crystal	symmetry	case	method	remark	result	lab value
monoclinic WMo2S2Se4	#8	+2.4% uniaxial strain along [010]	rVV10	-	mean atomic volume 20.7 Å^3/atom	-
2H-TaS2	-	+3% uniaxial strain along [1-100], other dimensions held	HSE06+D3(BJ)	without LO-TO splitting	highest-frequency Γ mode without LO–TO splitting 418 cm^-1	unstrained TaS2 (2H, P63/mmc): highest zone-centre phonon 400 cm⁻¹ (Raman spectroscopy)
tetragonal MgTaCo2	#123	+1.6% biaxial strain in the (001) plane	DFT-r2SCAN	-	magnetic moment 0.34 μB per atom	-
monoclinic BiSbAlS4Cl	#8	-	r²SCAN+D3(BJ)	-	ΔHf -0.85 eV/atom	-
Pt	-	-	r²SCAN+rVV10	-	electronic DOS in a window of about ±0.4 eV centered on the Fermi energy 1.489 states/eV per atom	-
tetragonal YAgZnAl2	#107	-	DFT (LDA)	-	ΔHf -0.42 eV/atom	-
SnGe7C2	I-4m2	-1% biaxial strain in the (100) plane	GFN1-xTB (tight binding)	-	mean atomic volume 20.0 Å^3/atom	-
monoclinic VTiSiGe3	#5	-	DFT-HSE06	-	calculated VBM–CBM gap 0.00 eV	-